Sr2CdH6 [Fm-3m], on the lattice of Ba2CdH6 / evGW0@r2SCAN / calculated bandgap energy 2.99 eV
ReVS3Te [P3m1] / DFT-LDA / atomic volume 18.2 Å³/atom
Ba3 Cu4 Sb4 Sr1 [C2/m, monoclinic] / SevenNet-l3i5 (machine-learned potential) / isotropic shear modulus μ (Hill approximation) 19.57 GPa / aggregate Young's modulus Y (VRH) 50.87 GPa / maximum zone-centre phonon frequency ω_max of the modelled cell 140.3 cm-1 / mixing enthalpy with respect to P63/mmc BaCuSb and P63/mmc SrCuSb 1.159 meV atom⁻¹ / Poisson's ratio (Voigt–Reuss–Hill average) 0.300 / longitudinal sound velocity vl (polycrystalline) 3.388 km s⁻¹
Ba2NF [R-3m], +0.8% biaxial strain in the (0001) plane / optB88-vdW / calculated bandgap energy 0.95 eV
Ag1 Cr2 O8 Sc1 [I-4m2, tetragonal] / HSE06 hybrid DFT / effective mass of electrons 1.25 m0
white tin (tin), +2.4% equibiaxial strain in (100) / GFN1-xTB (tight binding) (remark: doubtful) / atomic volume 21.9 Å³/atom [measured: unstrained Sn (I41/amd): volume = 27.06 Å³/atom (298 K, diffraction)]
Mo1 S3 Ta1 Te1 [P3m1, trigonal] / r2SCAN+D3(BJ) / density 6.835 g/cm^3 / average nearest-neighbor distance 2.489 Å / lattice constant a 3.335 Å / c-axis lattice parameter 12.63 Å / Mo-site bond length averaged over the 6 nearest neighbours 2.560 Å
Pt3Ni3Ge2Si [P-62m] / MACE-MPA-0 (machine-learned potential) / ΔHf -0.46 eV per atom